Simulation summary

- rhombohedral KCON (R-3c): DFT (r2SCAN) V/N 14 A^3/atom
- hexagonal SrPd5 (P6/mmm): DFT (r2SCAN) V/N 19 A^3/atom; vs measured: volume = 18.37 Å³/atom (diffraction)
- hexagonal Ga2SeS (P6_3mc): rev-vdW-DF2 V/N 24 A^3/atom
- monoclinic Be4IBrF6 (Cm): DFT (r2SCAN) V/N 18 A^3/atom
- tetragonal lithium tetrafluoroaurate (LiAuF4) (P4_2/m): r2SCAN+rVV10 V/N 14 A^3/atom; vs measured: LiAuF4 (C2/c): volume = 12.22 Å³/atom (diffraction)
- orthorhombic Sr2PdO3 (Immm): DFT (r2SCAN) V/N 15 A^3/atom; vs measured: volume = 15.10 Å³/atom (diffraction)
- monoclinic IrTeI (P2_1/m): r2SCAN+rVV10 V/N 28 A^3/atom
- FeCoGaSi (F-43m): DFT (r2SCAN) V/N 11 A^3/atom